First-principles data

Ag2GeS3 [Cmc21] by HSE06 hybrid DFT -> theoretical band-gap energy 1.70 eV [expt.: optical gap 2.04 eV (extrapolated as for an indirect gap, at an unstated temperature, by diffuse reflectance, on a polycrystalline sample)]
NiCu2Al3 [P-3m1] by r2SCAN meta-GGA -> shear modulus 68 GPa, Young's modulus (Y) 176 GPa
Hf2Ga5La2Ca4Si4BO28 [C2], (100)-oriented surface, against: SiC by band alignment (HSE06, as a correction to r2SCAN) -> HSE06 electron injection barrier from cubic SiC 2.27 eV, HSE06 valence band offset (hole barrier) from cubic SiC 1.40 eV, HSE06 limiting barrier height for carriers from cubic SiC at the most stable facet 1.40 eV
RuNi [Pmmn], (013)-oriented surface by r2SCAN meta-GGA -> work function Φ 4.81 eV
γ-BiBO by r2SCAN+rVV10 -> shear modulus 72 GPa, Young's modulus (Y) 170 GPa
ScIn7O12 [R-3] by r2SCAN meta-GGA -> magnetic moment 0.00 μ_B/atom
Pb2Zr7C6 [R-3m] by r2SCAN meta-GGA -> magnetic moment 0.00 μ_B/atom
Sn8Nb13Hf5C12 [P2/m], spin-restricted by r2SCAN meta-GGA -> crystallographic density Dx 9.18 g cm⁻³, cohesive energy per atom 6.71 eV per atom, DOS(EF) 0.439 per eV per atom
NbNa2IO7 [Imma] by r2SCAN meta-GGA -> mean atomic volume 12.8 Å³/atom
B2SO6 [C2/m] by HSE06 hybrid DFT -> theoretical band-gap energy 8.08 eV
rock-salt CaO [Fm-3m] by derived from a search for surface states (r2SCAN) -> surface-to-bulk band gap ratio (semilocal DFT) 83 %
In15HgO24 [P2/c] by r2SCAN meta-GGA -> E_form -1.73 eV per atom
Zr24RhO47 [P1] by DFT (PBEsol) -> E_form -3.41 eV per atom
Tl4ScIn3S8 [Cc] by r2SCAN meta-GGA -> bulk modulus K 28 GPa
Sc5PtBi5PbSr12O36 [P1], (1-10)-oriented surface by r2SCAN meta-GGA (remark: may be polar) -> E_surf 1.27 J/m2
Sc35GeN32 [P4/mmm] by r2SCAN meta-GGA -> magnetic moment 0.00 μ_B/atom
In14Ge6SeS28 [P-1] by r2SCAN meta-GGA -> crystallographic density Dx 4.43 g cm⁻³, E_compound − E_competing phases 118 meV atom⁻¹, cohesive energy per atom 3.43 eV per atom
Th2Zn6Y2O6S7 [P-4m2], (201)-oriented surface by r2SCAN meta-GGA -> E_surf 0.79 J/m2
Ca2Li3PN4 [P21/m], (001)-oriented surface by r2SCAN meta-GGA -> E_surf 1.15 J/m2
sodium metaaluminate (NaAlO2) [Pnma] by r2SCAN meta-GGA -> r2SCAN high-frequency relative permittivity 2.58
MgAs2 [I4122] by a search for surface states (r2SCAN) (remark: may differ on a face or cut of like energy) -> semilocal-DFT surface bandgap 1.06 eV
CaMgAsI [R-3m], Li on Mg's site by r2SCAN+rVV10, against HSE06's band edges -> deepest defect level measured from the nearest band edge 0.40 eV, acceptor charge transition level referenced to the VBM 0.40 eV, classical energy barrier to non-radiative capture at the defect 2.01 eV, acceptor PL peak energy 1.74 eV
IrTaB3 [Cmcm] by r2SCAN meta-GGA -> mean atomic volume 9.5 Å³/atom
Mn2As2O7 [C2] by r2SCAN meta-GGA -> overpotential for water oxidation to O₂ 0.57 V, ΔG_O* − ΔG_OH* 1.80 eV, OH adsorption free energy 0.45 eV, distance of the descriptor ΔG(*O) − ΔG(*OH) from 1.6 eV 0.20 eV